Calculated properties

We ran PBEsol on B6Hf2Zr (P6/mmm) and found that its bulk modulus is 258 GPa.
We ran PBEsol on Ti2PdCu (P4/mmm) and found that its bulk modulus is 158 GPa.
We ran PBEsol on BaMgNa2 (Fm-3m) and found that its bulk modulus is 13 GPa.
We ran PET-OMAD-S (machine-learned potential) on CN3TiW3 (P-6m2) and found that its bulk modulus is 347 GPa.
When AlInO3 (R3m) is calculated with PBEsol, the bulk modulus is 197 GPa.
We ran HSE06 on AsHfLa (P4/nmm) and found that its bulk modulus is 85 GPa.
We ran PBEsol on H2IKS (Pmma) and found that its bulk modulus is 10 GPa.
When Li2MgSe4Sn (P2/m) is calculated with PET-OMAD-S+D3(BJ) (machine-learned potential), the bulk modulus is 49 GPa.
We ran PBEsol on CaPb4S5 (Immm) and found that its bulk modulus is 60 GPa.
We ran PET-OMAD-S+D3(BJ) (machine-learned potential) on Al5GaN6 (P31m) and found that its bulk modulus is 199 GPa.
When Al4Ba (I4/mmm) is calculated with PET-OMAD-S (machine-learned potential), the bulk modulus is 50 GPa.
When BaPdIn (P-6m2) is calculated with PET-MAD-S 1.6 (machine-learned potential), the bulk modulus is 46 GPa.
We ran Stillinger-Weber (force field) on S3Se2TeZn6 (P31m) and found that its bulk modulus is 81 GPa.
When AlSn3Ta4V4 (P2/m) is calculated with MACE-MPA-0 (machine-learned potential), the bulk modulus is 143 GPa.
We ran LDA on MgHgTe2 (Pmn21) and found that its bulk modulus is 44 GPa.
Experiment gives Sb2Se3 (Pnma) a bulk modulus of 30 GPa (powder, pressure-volume equation of state). We ran PET-OMAD-S (machine-learned potential) on Sb2Se3 (P21/m) and found that its bulk modulus is 27 GPa.
We ran PBEsol on AlGaIn4P2Sb4 (P1) and found that its bulk modulus is 52 GPa.
When PdSn2 (Pnnm) is calculated with PBEsol, the bulk modulus is 89 GPa.
When Y2Cu2TeS3 (Cm) is calculated with PBEsol, the bulk modulus is 75 GPa.
We ran PBEsol on La2ScAg3 (P4/mmm) and found that its bulk modulus is 64 GPa.
When MgSe3Zn2 (I-4m2) is calculated with PBEsol, the bulk modulus is 59 GPa.
We ran PBEsol on As2BaCu2La (P-3m1) and found that its bulk modulus is 76 GPa.
We ran PBEsol on Al3Ga3Ni4V2 (I4/mmm) and found that its bulk modulus is 170 GPa.
We ran PBEsol on Si2TiW (P4mm) and found that its bulk modulus is 197 GPa.
We ran PBEsol on Ga3PtSc3Si2 (P-62m) and found that its bulk modulus is 118 GPa.
We ran PBEsol on GeSi3O8 (Cmmm) and found that its bulk modulus is 278 GPa.
We ran PBEsol on As3Au4PSr4 (Imm2) and found that its bulk modulus is 44 GPa.
When AsCdNZr (R-3m) is calculated with PET-OMat-S (machine-learned potential), the bulk modulus is 85 GPa.
When Ti3SnC (Pm-3m) is calculated with PET-OMAD-S (machine-learned potential), the bulk modulus is 149 GPa.
We ran PET-OMat-S (machine-learned potential) on AlInLi2Se4 (I-4) and found that its bulk modulus is 34 GPa.
When NaO6PbScTi (R3) is calculated with MACE-MPA-0 (machine-learned potential), the bulk modulus is 127 GPa.
We ran PBEsol on CdHg2ZnTe4 (P-4m2) and found that its bulk modulus is 43 GPa.